Simulation summary

With HSE06, we obtain for Au3VSe4 (space group No. 215) (-0.75% equibiaxial strain in (110)) an atomic volume of 27.5 Å³/atom. Calculations on pyrochlore-type La2Zr2O7 with r²SCAN yield an atomic volume of 14.4 Å³/atom. As measured, it has a volume of 14.26 Å³/atom (diffraction). With vdW-DF2, we obtain for InS (space group No. 58) (-1.2% equibiaxial strain in (100)) an atomic volume of 28.1 Å³/atom. Experiment gives unstrained InS (Pnnm) a volume of 23.29 Å³/atom (diffraction). Calculations on Cr3Si (space group No. 223) (-3.6% equibiaxial strain in (001)) with SOGGA yield an atomic volume of 10.5 Å³/atom. Measurements on unstrained Cr3Si (Pm-3n) find a volume of 11.81 Å³/atom (diffraction).